DFT results

[rVV10] Al2SSe2 (Cm): incompressibility = 40 GPa
[HSE] Cu5Rh (P4/mmm), in the AuCu5 lattice: N(E) within ~0.2 eV of E_F = 0.460 states/eV per atom
[rVV10] CFe3Pd (Pm-3m): mean atomic volume = 11.5 Å3/atom
[GGA-PBEsol] AlAuSe2 (P2/c): E_f = -0.48 eV atom⁻¹
[r²SCAN] GaInNb (Cmcm): E_f = -0.18 eV atom⁻¹
[r²SCAN] Ru3As7P5 (P1), +1% uniaxial strain along [010]: elastic strain energy = 1.044 meV per atom, stress along the uniaxial loading direction (positive for tension) = 1.899 GPa
[GGA-PBEsol] YWN3 (R3c), at 5 GPa: wavenumber of the lowest-lying optical phonon at the Brillouin zone centre (negative if imaginary) = 112.2 cm⁻¹, average electronic part of the relative permittivity = 13.67, n_avg (long-wavelength limit, mean over directions) = 3.698
[LDA] HfPtSi (P63mc): calculated energy gap = 0.00 eV
[PET-OMat-S (machine-learned potential)] BaNiO3 (P63mc): mean atomic volume = 13.6 Å3/atom [experimental value: volume 13.20 Å³/atom (diffraction)]
[r²SCAN+D3(BJ)-ATM] B2AsN (P-4m2), +1% biaxial strain in the (001) plane: elastic strain energy = 2.652 meV per atom, mean in-plane stress σ_∥ (positive = tensile) = 4.398 GPa
[r²SCAN] F7InLu2 (Cmmm): average electronic part of the relative permittivity = 2.593, n_avg (long-wavelength limit, mean over directions) = 1.610
[r²SCAN] Mg4STe3 (Pmm2): ε_s = 7.3
[HISS+SOC] MoO3-II, under uniaxial strain of -0.75% in the [001] direction: calculated energy gap = 3.94 eV [experimental value: unstrained MoO3 (Pnma): band gap 2.9 eV (direct)]
[GGA-PBEsol] AlAsB5P5 (Pm), under uniaxial strain of +2% in the [010] direction: N(E) within ~0.4 eV of E_F = 0.064 states/eV per atom, elastic strain energy = 3.225 meV per atom, stress along the uniaxial loading direction (positive for tension) = 4.232 GPa
[HSE] In3Al2P4As (Imm2): calculated direct gap E_g,dir = 1.949 eV
[GGA-PBEsol] CaNi4O8 (R-3m), under uniaxial strain of -1% in the [0001] direction: net spin moment = 0.14 Bohr magnetons per atom